Formula & Space group & System & expt. & Method & Remark & Result \\
\hline
barium manganese arsenide & I4/mmm, #139 & spins alternating (110) planes & BaMn2As2 (I4/mmm): ordered moment = 3.88 μB (for Mn, at 10 K, by neutron diffraction, on a powder) & AM05 & - & mean density of states in a window of roughly ±0.4 eV centred on EF 0.419 states/eV per atom; maximum atom-resolved spin moment 3.637 μ_B \\
Cd2SSe2Zn & Cm, #8 & -2% biaxial strain in the (100) plane & - & Stillinger-Weber (force field) & - & cell volume per atom 24 Å^3/atom \\
ordered Sn0.75Si0.25 & P3m1, #156 & -2% biaxial strain in the (0001) plane & - & PBE+D3(BJ) & - & cell volume per atom 30 Å^3/atom \\
Ag2HfPbS4 & C2/m, #12 & - & - & PBEsol & - & E_f -0.7 eV per atom \\
Pb3Si3Sn2 & Pm, #6 & at 1.5 GPa & - & PBE & - & maximum first-shell bond length around lead 3.124 Å; ΔV/V0 -3.599 % \\
Cd2Mg & Fd-3m, #227 & on the lattice of MgZn2 & - & PBE & - & average nearest-neighbor distance ⟨dNN⟩ 2.758 Å; mean distance between the cadmium site and the 6 closest atoms 2.608 Å \\
TaNbC2 & P-6 & +1.2% biaxial strain in the (0001) plane & - & PBEsol & - & lattice strain perpendicular to the (0001) planes -1.001 % \\
TiNb & R-3m & - & - & LDA & doubtful: it includes the strain energy of another functional's geometry & energy relative to the P3m1 phase 21.96 meV/atom \\
Ge4SSeTe2 & - & sheet & - & r2SCAN & doubtful & ionization energy 4.6 eV \\
ordered Zr0.25Ti0.75N & Cmmm, #65 & - & - & PBE & - & calculated bandgap 0.0 eV \\
ordered RbCl0.5Br0.5 & P4/mmm, #123 & +3% biaxial strain in the (001) plane & - & PBE & - & strain energy 7.094 meV/atom; mean in-plane normal stress in the tension-positive convention 1.047 GPa \\
dilithium trisulfide & Cmc21, #36 & - & - & r2SCAN & - & electron effective mass 0.63 m0 \\
B3 zinc monoxide & - & - & band gap = 3.27 eV (zinc blende) & rev-vdW-DF2 & - & calculated bandgap 0.7 eV \\
BaBeTe2 & R-3m, #166 & - & - & PBEsol & doubtful: the cell is unstable against strain in DFT & C11 39.23 GPa; C12 54.47 GPa; C13 33.96 GPa; C33 93.36 GPa; C44 14.65 GPa \\
rock-salt gallium mononitride & Fm-3m, #225 & - & GaN (F-43m): highest zone-centre phonon = 552 cm⁻¹ & WC & without LO-TO splitting & maximum zone-center phonon frequency (no LO-TO splitting) 250 1/cm \\
Al2O3 & R-3 & -1% uniaxial strain along [0001] & - & rigid-ion Morse (force field) & - & strain energy 0.893 meV/atom; σ (uniaxial, tension positive) -3.325 GPa \\